First-principles data

Compound  Symmetry  Case  Method  Calculated widest band gap in the vicinity of the Fermi level [eV]  Calculated HOMO-LUMO gap [eV]  experimental value
WSSe  #187  Bi replacing W (Bi_W) (next to 6 S), on 1 of 8 sublattice sites  optB88-vdW  0.485  0.000  WSSe (P3m1): optical gap = 1.84 eV (film, 1 layer, photoluminescence band centre)
γ-magnesium orthosilicate  -  Sb replacing Si (Sb_Si), on 1 of 4 sublattice sites  PBEsol  2.029  0.000  undoped Mg2SiO4 (forsterite, Pnma): band gap = 8.7 eV (300 K, normal-incidence specular reflectance)
AlN  F-43m  Ge substituting for Al, 12.5% Ge  PW91  3.269  0.000  undoped AlN (zinc blende, F-43m): band gap = 5.34 eV (indirect)
MgHgSeTe  #160  In replacing Hg (In_Hg), with 14.3% indium  PBEsol  0.240  0.000  -
PbSb2O6-type strontium metaantimonate  -  neutral vacant O site (Va_O), simulation box of 27 atoms  PBEsol  1.635  1.635  undoped SrSb2O6 (P-31m): band gap = 5.0 eV (powder, optical)
Cd₃SSeTe  #156  neutral Te-on-S antisite defect (Te_S), simulation box of 24 atoms  HSE06  0.979  0.979  -
stishovite (silica)  -  neutral vacant O site (Va_O), simulation box of 24 atoms  LAK  4.529  4.529  undoped SiO2 (P42/mnm): optical gap = 8.75 eV (single crystal, 290 K, optical absorption threshold)
Mg4GeSiO8  I-4  -  HSE06@PBE  5.610  5.610  -